Simulation summary

Fe4Pt5Ni (P4/mmm), at 3 GPa
functional: PBEsol
density of states within about 0.2 eV of the Fermi level: 0.889 states/eV per atom
spin polarisation near the Fermi level: -25.19 %
largest spin moment on one atom: 2.825 μB

MgLa2TaO6 (No. 148), -3% isotropic strain within the (11-20) plane
functional: r2SCAN
density of states within about 0.2 eV of the Fermi level: 0.364 states/eV per atom
energy relative to the unstrained cell: 22.76 meV/atom
mean in-plane stress, positive in tension: -10.01 GPa

D019 Ti3Sn, -1% isotropic strain within the (0001) plane
functional: TASK
remark: doubtful: the average over energy may be far from the value at the Fermi level itself, and can even change the other way
density of states within about 0.2 eV of the Fermi level: 0.947 states/eV per atom

NiPtCuAl3 (No. 25), pressurized to 5 GPa
functional: HSE06
density of states within about 0.2 eV of the Fermi level: 0.268 states/eV per atom

Ta4Fe3 (No. 191)
functional: v2-sregTM
density of states within about 0.2 eV of the Fermi level: 0.736 states/eV per atom
spin polarisation near the Fermi level: 7.98 %
largest spin moment on one atom: 1.646 μB

MgPdAu6 (No. 139), -1.6% isotropic strain within the (001) plane
functional: r2SCAN
density of states within about 0.2 eV of the Fermi level: 0.279 states/eV per atom
mean in-plane stress, positive in tension: -1.587 GPa

K2TiN2 (No. 164)
functional: r2SCAN+rVV10
density of states within about 0.2 eV of the Fermi level: 0.450 states/eV per atom

NbSn2S6 (No. 12), using the VSn2S6 cell parameters
functional: rVV10
density of states within about 0.2 eV of the Fermi level: 0.271 states/eV per atom
shear modulus (Hill average): 24.97 GPa
Young's modulus (Hill average): 63.78 GPa
Poisson's ratio (Hill average): 0.277

C15 HfW2 (Fd-3m)
functional: WC
density of states within about 0.2 eV of the Fermi level: 0.445 states/eV per atom

RuRhNiIr (No. 35)
functional: BLYP
density of states within about 0.2 eV of the Fermi level: 1.619 states/eV per atom
mean Fermi velocity: 3.196 10⁵ m/s

Pt3Ag5 (No. 65)
functional: r2SCAN+SOC
density of states within about 0.2 eV of the Fermi level: 0.478 states/eV per atom

La4RhAg3 (Pmm2)
functional: vdW-DF-cx
density of states within about 0.2 eV of the Fermi level: 0.925 states/eV per atom

GeSeTe (No. 71)
functional: r2SCAN+D3(BJ)
density of states within about 0.2 eV of the Fermi level: 0.210 states/eV per atom

Zr3NbAl2C2 (No. 156), (0001) biaxial strain, ε_∥ = +2%, ε_⊥ = 0
functional: MS2
density of states within about 0.2 eV of the Fermi level: 0.374 states/eV per atom

YSc2Pd3 (No. 123), -1.6% isotropic strain within the (001) plane
functional: TASK
density of states within about 0.2 eV of the Fermi level: 0.551 states/eV per atom

CaInF6 (No. 225), +3% isotropic strain within the (001) plane
functional: r2SCAN
remark: doubtful: the average over energy may be far from the value at the Fermi level itself, and can even change the other way
density of states within about 0.2 eV of the Fermi level: 1.819 states/eV per atom

CrCoF6 (No. 148)
functional: r2SCAN+rVV10
remark: doubtful: the run may have ended in a false, metastable or unconverged electronic or spin state
density of states within about 0.2 eV of the Fermi level: 0.630 states/eV per atom
spin polarisation near the Fermi level: -100 %

CrCu3Te4 (No. 215)
functional: LDA
density of states within about 0.2 eV of the Fermi level: 0.427 states/eV per atom
spin polarisation near the Fermi level: 97.81 %
largest spin moment on one atom: 1.349 μB

Rh2CoPb (No. 139)
functional: PBEsol
density of states within about 0.2 eV of the Fermi level: 1.104 states/eV per atom
mean Fermi velocity: 2.525 10⁵ m/s
spin polarisation near the Fermi level: -54.75 %
largest spin moment on one atom: 1.756 μB

NbS2 (R-3m), -3% uniaxial strain along [11-20]
functional: rev-vdW-DF2
density of states within about 0.2 eV of the Fermi level: 0.570 states/eV per atom
mean Fermi velocity: 4.547 10⁵ m/s
energy relative to the unstrained cell: 8.164 meV/atom
uniaxial stress, positive in tension: -4.703 GPa

Ge5Si4C (Imm2), +3% biaxial strain in the (001) plane, other dimensions held
functional: GFN1-xTB (tight binding)
density of states within about 0.2 eV of the Fermi level: 0.060 states/eV per atom

Ba2TaNbO6 (No. 123)
functional: r2SCAN
density of states within about 0.2 eV of the Fermi level: 0.259 states/eV per atom

Sr5Ag (P4/mmm), +2% biaxial strain in the (100) plane, other dimensions held
functional: r2SCAN
density of states within about 0.2 eV of the Fermi level: 1.136 states/eV per atom
mean in-plane stress, positive in tension: 0.704 GPa

RuCo2GeSi2 (No. 38), +2% strain along [001], no Poisson relaxation
functional: HSE06
density of states within about 0.2 eV of the Fermi level: 0.201 states/eV per atom
spin polarisation near the Fermi level: 16.95 %
largest spin moment on one atom: 1.264 μB

HfIrCu (No. 63)
functional: HSE06
density of states within about 0.2 eV of the Fermi level: 0.465 states/eV per atom

Fe2B (No. 140), +2.4% isotropic strain within the (001) plane
functional: r2SCAN+rVV10
density of states within about 0.2 eV of the Fermi level: 0.482 states/eV per atom
spin polarisation near the Fermi level: -53.89 %
largest spin moment on one atom: 2.491 μB
observed: unstrained Fe2B (tetragonal CuAl2-type, I4/mcm): ordered moment = 1.9 μB (for Fe)

NiGe (No. 216)
functional: HSE06
density of states within about 0.2 eV of the Fermi level: 0.392 states/eV per atom
mean Fermi velocity: 10.74 10⁵ m/s

Nb3Cr5 (No. 229)
functional: MN15-L
density of states within about 0.2 eV of the Fermi level: 0.630 states/eV per atom

NiAs-type AlAs (No. 194), (0001) biaxial strain, ε_∥ = +2%, ε_⊥ = 0
functional: mBEEF
density of states within about 0.2 eV of the Fermi level: 0.126 states/eV per atom
energy relative to the unstrained cell: 9.683 meV/atom
mean in-plane stress, positive in tension: 4.304 GPa

ZrNbSi2Bi2 (No. 99), +1.2% [001] uniaxial strain
functional: r2SCAN
remark: doubtful
density of states within about 0.2 eV of the Fermi level: 0.296 states/eV per atom

Ru2IrCo3Ni2 (No. 47), +1.5% isotropic strain within the (001) plane
functional: PBEsol
density of states within about 0.2 eV of the Fermi level: 1.228 states/eV per atom
spin polarisation near the Fermi level: -11.19 %
largest spin moment on one atom: 1.604 μB
energy relative to the unstrained cell: 5.849 meV/atom
mean in-plane stress, positive in tension: 5.363 GPa

CsTcF6 (No. 166), -1.5% isotropic strain within the (0001) plane
functional: PBEsol
remark: doubtful: the average over energy may be far from the value at the Fermi level itself, and can even change the other way
density of states within about 0.2 eV of the Fermi level: 1.892 states/eV per atom